DFT results

Calculations on aluminum telluride (Al2Te5) (C2/m) (cell parameters taken from Tl2Te5) with DFT (PBEsol) yield a D(E) averaged from about 0.2 eV below to about 0.2 eV above E_F of 0.512 states/eV per atom. Calculations on Pb5ZnSeTe5 (P3m1) with vdW-DF2 (remark: doubtful: it includes the strain energy of another functional's geometry) yield a formation energy per atom of -0.37 eV/atom. Calculations on Pt7AlGe2 (I4/mmm) with DFT (PBEsol) yield an atomic volume of 15.7 Å³ per atom. Calculations on Ca2SrAl2As4 (C2/m) (+4.5% shear strain between [001] and [010]) with DFT (PBEsol) yield a strain energy of 2.576 meV per atom and a τ of 0.777 GPa. With HSE06 hybrid DFT, we obtain for scandium vanadium tantalum oxide (ScVTa2O8) (P2) (biaxially strained by +3% in the (001) plane) a calculated electronic band gap of 2.98 eV. With r2SCAN meta-GGA, we obtain for cesium rhodium fluoride (Cs2RhF6) (P-3m1) a bulk modulus of 25 GPa. Calculations on ZnBe3Te3S (Imm2) (Cm configuration, 42% heteroatomic pairs) with HSE06 hybrid DFT yield a calculated density of 4.851 g/cm³, an average nearest-neighbor distance of 2.314 angstrom, a lattice constant a of 7.871 angstrom, a lattice parameter b of 7.887 angstrom and a c-axis lattice parameter of 11.19 angstrom. Calculations on CsSbN2 (Fd-3m) with MACE-MPA-0 (machine-learned potential) yield a formation energy per atom of 0.34 eV/atom. Calculations on dipalladium silicide (P63/mmc) (cell parameters taken from Co2Si) with r2SCAN meta-GGA yield an average nearest-neighbor distance of 2.287 angstrom and an average Pd-site bond length (first coordination sphere) of 2.475 angstrom. With SevenNet-0+D3(BJ) (machine-learned potential), we obtain for sodium lithium zinc selenide (NaLiZnSe2) (P3m1) a shear modulus (VRH average) of 17.37 GPa, a modulus of elasticity (Hill average) of 44.83 GPa, an elastic stiffness constant C11 of 68.05 GPa, an elastic stiffness constant C12 of 30.49 GPa, an elastic stiffness constant C13 of 21.41 GPa and an elastic stiffness constant C33 of 46.88 GPa. Calculations on Ga8As3Sb5 (P3m1) with r2SCAN meta-GGA yield a formation energy per atom of -0.27 eV/atom. Calculations on vanadium cobalt aluminum boride (V3CoAl2B) (Fd-3m) with DFT (PBE) yield a lattice constant a of 11.12 angstrom. Calculations on ordered Cd0.5Hg0.5VO3 (P1) (P1 configuration, 50% heteroatomic pairs) with HSE06 hybrid DFT (remark: doubtful: it includes the strain energy of another functional's geometry) yield a formation energy per atom of -1.91 eV/atom. With PET-OMat-S (machine-learned potential), we obtain for hafnium germanide (Hf5Ge3) (P63/mcm) (at 16 GPa) an atomic volume of 17.3 Å³ per atom. Calculations on Sc5PTe4 (Immm) with PET-MAD-S 1.6 (machine-learned potential) yield a formation energy per atom of -1.40 eV/atom. With HSE06 hybrid DFT, we obtain for Nb2ZrSiC4 (R3m) (remark: doubtful: it includes the strain energy of another functional's geometry) a formation energy per atom of -0.36 eV/atom. Calculations on Y2ErZn6Al6 (Fmmm) with DFT (PBEsol) yield a magnetic moment of 0.17 μ_B/atom. With DFT (PBEsol), we obtain for magnesium nickel gallium oxide (Mg2NiGaO6) (R3) (biaxially strained by -0.5% in the (0001) plane) a magnetic moment of 0.10 μ_B/atom. Calculations on the Pt-Ni compound Pt7Ni (Fm-3m) ([111] axis strained uniaxially by -1%) with optB86b-vdW yield a D(E) averaged from about 0.2 eV below to about 0.2 eV above E_F of 1.678 states/eV per atom, an electron spin polarization in an energy window around E_F of -24.63 % and a largest atomic spin magnetic moment of 0.852 Bohr magnetons. With r²SCAN+SOC, we obtain for MgCs2Br2Cl2 (I4/mmm) a m_e* of 0.40 m0. With WC, we obtain for ZnSiSe (P3m1) (at 1 GPa) a D(E) averaged from about 0.2 eV below to about 0.2 eV above E_F of 0.312 states/eV per atom and a mean magnitude of the group velocity on the Fermi surface of 8.900 10⁵ m/s. In the lab, unstrained NiTiO3 (R-3) shows a saturation moment per atom of 0.446 μB (in a saturating field, 1.5 K, pulsed-field magnetisation). Calculations on ilmenite-type nickel titanium oxide ([0001] axis strained uniaxially by -2%) with r2SCAN meta-GGA yield a magnetic moment of 0.40 μ_B/atom. With HSE06 hybrid DFT, we obtain for GeOTe (P21/m) a calculated electronic band gap of 0.00 eV. Experiment gives FeCa2O3Cl (P4/nmm) a volume of 14.44 Å³/atom (diffraction). Calculations on FeCa2O3Cl (P4/nmm) with SevenNet-l3i5 (machine-learned potential) yield an atomic volume of 15.1 Å³ per atom. With r²SCAN+D3(BJ), we obtain for SnVSe3Te (Cm) (cell parameters taken from VPtSe3Te) a magnetic moment of 0.24 μ_B/atom. Calculations on Bi2AgPSe2 (I-4m2) with TASK yield a calculated lowest direct band-gap energy E_dir of 0.628 eV. Calculations on beta-silver gallate (+5.4% shear deformation between [001] and [010]) with PET-OMat-S (machine-learned potential) yield a strain energy of 2.585 meV per atom and a τ of 1.117 GPa. With r²SCAN+D3(BJ), we obtain for Bi2SbGaS6 (R3m) a formation energy per atom of -0.47 eV/atom. Calculations on the Y-Rh-Zn compound Y3RhZn2 (P4/mmm) with DFT-LDA (remark: doubtful: it includes the strain energy of another functional's geometry) yield a formation energy per atom of -0.50 eV/atom. With r2SCAN meta-GGA, we obtain for the Ni-Au-Sn compound Ni2AuSn4 (R-3m) (biaxially strained by +3.6% in the (11-20) plane) a c-axis lattice parameter of 27.57 angstrom, a calculated density of 9.140 g/cm³, an average nearest-neighbor distance of 2.660 angstrom, a distance from gold to the closest atom in its first coordination shell of 2.743 angstrom, a longest Au–X distance (X = first-shell neighbor) of 2.918 angstrom and a perpendicular strain ε_⊥ along the (11-20) normal of -3.306 %. Calculations on the Co-Ag-Ni compound Co2AgNi5 (P2) (biaxially strained by +0.75% in the (001) plane) with r2SCAN meta-GGA yield a D(E) averaged from about 0.2 eV below to about 0.2 eV above E_F of 0.960 states/eV per atom, an electron spin polarization in an energy window around E_F of -71.43 %, a largest atomic spin magnetic moment of 2.014 Bohr magnetons, a strain energy of 1.399 meV per atom and an average in-plane stress (tensile positive) of 2.837 GPa. With v2-sregTM, we obtain for the Mn-Fe-Co-Al compound Mn4FeCoAl6 (Amm2) a magnetic moment of 0.67 μ_B/atom.